Computed values

- trigonal CaMg2Sb2 (space group P-3m1, No. 164): r2SCAN meta-GGA lowest optical-branch frequency at the BZ center (negative for an imaginary mode) 79.69 cm-1
- monoclinic Ge3Si13 (space group Cm, No. 8), +1% uniaxial strain parallel to [100]: DFT (PBE) calculated minimum direct energy gap 0.562 eV
- cubic Rh (space group Fm-3m, No. 225), under 6 GPa: MEAM (force field) cell volume per atom 13.4 Å3/atom; vs observed: Rh (Fm-3m) at ambient pressure: volume = 13.75 Å³/atom (diffraction)
- NiAs-type AlP (space group P63/mmc): HSE06 hybrid DFT calculated electronic band gap 0.00 eV; vs observed: AlP (F-43m): band gap = 2.45 eV (300 K, indirect absorption edge)